Calculated properties

Crystal, Space group, Theory, Cell parameter a [Å], b-axis lattice constant [Å], Cell length c [Å], measured
chalcostibite copper antimony disulphide, Pnma, vdW-DF2, 6.363, 3.971, 15.392, "a = 6.021, b = 3.802, c = 14.501 Å (orthorhombic chalcostibite, powder XRD, on the paper's own axes)"